Simulation summary

Compound & Space group & Case & Method & Remark & Result & observed \\
\hline
Ti$_3$Pd$_3$Ga$_2$B & Amm2 & - & PBEsol & - & density of electronic states g(E) within roughly 0.2 eV on either side of the Fermi level 0.682 states/eV per atom & - \\
cubic Laves phase CaPd$_2$ & - & - & PBE & - & density of electronic states g(E) within roughly 0.2 eV on either side of the Fermi level 0.534 states/eV per atom & - \\
SrMoO$_2$S & P4/mmm & - & PBEsol & - & density of electronic states g(E) within roughly 0.2 eV on either side of the Fermi level 0.497 states/eV per atom & - \\
VTaNbC$_3$ & P3m1 & - & PBE & - & density of electronic states g(E) within roughly 0.2 eV on either side of the Fermi level 0.431 states/eV per atom & - \\
WP & P$\bar{6}$m2 & +3% biaxial strain in the (0001) plane, other dimensions held & TPSS & - & density of electronic states g(E) within roughly 0.2 eV on either side of the Fermi level 0.456 states/eV per atom; Fermi-surface average of v$_F$ 5.962 10⁵ m/s & - \\
SnSi3Ge4 & R3m & -1.5% biaxial strain in the (0001) plane & PBE & - & density of electronic states g(E) within roughly 0.2 eV on either side of the Fermi level 0.083 states/eV per atom; strain energy 5.353 meV/atom; mean in-plane stress σ$_∥$ (positive = tensile) -2.276 GPa & - \\
BeCo2Ge & Fm-3m & - & WC & - & density of electronic states g(E) within roughly 0.2 eV on either side of the Fermi level 0.488 states/eV per atom; Fermi-surface average of v$_F$ 2.916 10⁵ m/s & - \\
ZnSe$_2$ & P6$_3$/mmc & - & LDA & doubtful & density of electronic states g(E) within roughly 0.2 eV on either side of the Fermi level 0.641 states/eV per atom & - \\
PdNi & R$\bar{3}$m & +2% biaxial strain in the (0001) plane & WC & - & density of electronic states g(E) within roughly 0.2 eV on either side of the Fermi level 1.568 states/eV per atom; Fermi-surface average of v$_F$ 2.883 10⁵ m/s; electron spin polarization in an energy window around E$_F$ -79.43 %; max. atomic spin moment m$_s$ 0.826 μB; strain energy 12.63 meV/atom; mean in-plane stress σ$_∥$ (positive = tensile) 7.362 GPa & - \\
WZr$_2$TiSi$_4$ & Pm & - & rVV10 & - & density of electronic states g(E) within roughly 0.2 eV on either side of the Fermi level 0.577 states/eV per atom & - \\
SrCu2As2 & I4/mmm & on the lattice of SrPd2As2 & PBEsol & - & density of electronic states g(E) within roughly 0.2 eV on either side of the Fermi level 0.306 states/eV per atom; intraband plasma frequency ω$_p$ (isotropic average) 2.942 eV; Drude plasma frequency for light polarized in the basal plane 3.003 eV; Drude plasma energy ħω_p along the c axis 2.816 eV; ρ × λ (directional average) 28.08 10⁻¹⁶ Ω m²; ab-plane ρ × λ 27.49 10⁻¹⁶ Ω m² & - \\
CaF2-type CoSi$_2$ & - & -1.5% biaxial strain in the (001) plane & LDA (VWN) & - & density of electronic states g(E) within roughly 0.2 eV on either side of the Fermi level 0.347 states/eV per atom; Fermi-surface average of v$_F$ 7.354 10⁵ m/s & - \\
β-Ti & - & - & PBEsol & - & density of electronic states g(E) within roughly 0.2 eV on either side of the Fermi level 2.150 states/eV per atom; Fermi-surface average of v$_F$ 3.108 10⁵ m/s & - \\
NiFe & R$\bar{3}$m & - & PW91 & - & density of electronic states g(E) within roughly 0.2 eV on either side of the Fermi level 0.906 states/eV per atom; Fermi-surface average of v$_F$ 3.452 10⁵ m/s; electron spin polarization in an energy window around E$_F$ -64.24 %; max. atomic spin moment m$_s$ 2.587 μB & NiFe (alloy, Fm-3m): ordered moment 2.6 μB (for Fe, neutron diffuse scattering) \\
PtSeTe & P3m1 & - & r2SCAN+rVV10 & - & density of electronic states g(E) within roughly 0.2 eV on either side of the Fermi level 0.297 states/eV per atom; Fermi-surface average of v$_F$ 5.259 10⁵ m/s & - \\
HfMo$_3$N$_4$ & P$\bar{3}$m1 & -4.5% biaxial strain in the (0001) plane & LDA & - & density of electronic states g(E) within roughly 0.2 eV on either side of the Fermi level 0.342 states/eV per atom & - \\
α-Sn & - & at 2 GPa & PBE & - & density of electronic states g(E) within roughly 0.2 eV on either side of the Fermi level 0.058 states/eV per atom & - \\
LuAg & Pm-3m & - & vdW-DF-cx & - & density of electronic states g(E) within roughly 0.2 eV on either side of the Fermi level 0.529 states/eV per atom; Fermi-surface average of v$_F$ 6.306 10⁵ m/s & - \\
Li2AuP & P63/mmc & +2.4% biaxial strain in the (0001) plane & PBE & - & density of electronic states g(E) within roughly 0.2 eV on either side of the Fermi level 0.072 states/eV per atom & - \\
TaNb$_2$CN$_2$ & C2 & +3.6% biaxial strain in the (100) plane & SCAN & doubtful: the k-mesh, or the interpolation on it, may be too coarse & density of electronic states g(E) within roughly 0.2 eV on either side of the Fermi level 0.432 states/eV per atom & - \\
W$_3$MoCrN$_5$ & P3m1 & - & LAK & - & density of electronic states g(E) within roughly 0.2 eV on either side of the Fermi level 0.465 states/eV per atom; electron spin polarization in an energy window around E$_F$ 20.51 % & - \\
zinc blende GaBi & F$\bar{4}$3m & -0.8% uniaxial strain along [001] & r2SCAN & doubtful: the k-mesh, or the interpolation on it, may be too coarse & density of electronic states g(E) within roughly 0.2 eV on either side of the Fermi level 0.064 states/eV per atom & - \\
TiVFe$_2$ & P4/mmm & +1% biaxial strain in the (001) plane & PBEsol & - & density of electronic states g(E) within roughly 0.2 eV on either side of the Fermi level 0.954 states/eV per atom; Fermi-surface average of v$_F$ 2.475 10⁵ m/s; electron spin polarization in an energy window around E$_F$ 59.17 %; max. atomic spin moment m$_s$ 0.536 μB; strain energy 2.384 meV/atom; mean in-plane stress σ$_∥$ (positive = tensile) 3.232 GPa & - \\
Ga4Ge3 & C2/m & on the lattice of Sn4Ge3 & PW91 & - & density of electronic states g(E) within roughly 0.2 eV on either side of the Fermi level 0.512 states/eV per atom & - \\
AuNiCu$_4$Ga$_4$ & P4mm & - & r2SCAN & doubtful: the k-mesh, or the interpolation on it, may be too coarse & density of electronic states g(E) within roughly 0.2 eV on either side of the Fermi level 0.339 states/eV per atom & - \\
TaMo$_3$SeTe$_7$ & - & 2D slab & rev-vdW-DF2 & - & density of electronic states g(E) within roughly 0.2 eV on either side of the Fermi level 0.335 states/eV per atom & - \\
AgAl & Pm & +3% biaxial strain in the (001) plane & MS2 & - & density of electronic states g(E) within roughly 0.2 eV on either side of the Fermi level 0.295 states/eV per atom & - \\
TaPtSe$_4$ & P2/m & on the lattice of TaPtS4 & r2SCAN+rVV10 & - & density of electronic states g(E) within roughly 0.2 eV on either side of the Fermi level 0.553 states/eV per atom & - \\
Sr$_2$HfFeO$_6$ & Fm$\bar{3}$m & +1.6% biaxial strain in the (001) plane & LDA & - & density of electronic states g(E) within roughly 0.2 eV on either side of the Fermi level 0.402 states/eV per atom; electron spin polarization in an energy window around E$_F$ -98.99 %; max. atomic spin moment m$_s$ 1.588 μB & - \\
Au$_2$PbP$_2$ & Cmcm & - & LDA & - & density of electronic states g(E) within roughly 0.2 eV on either side of the Fermi level 0.335 states/eV per atom & - \\
NiPt$_3$Si$_4$ & Pm & - & vdW-DF-C09 & - & density of electronic states g(E) within roughly 0.2 eV on either side of the Fermi level 0.276 states/eV per atom & - \\
WMoC$_2$ & P6$_3$/mmc & - & LDA & - & density of electronic states g(E) within roughly 0.2 eV on either side of the Fermi level 0.288 states/eV per atom & - \\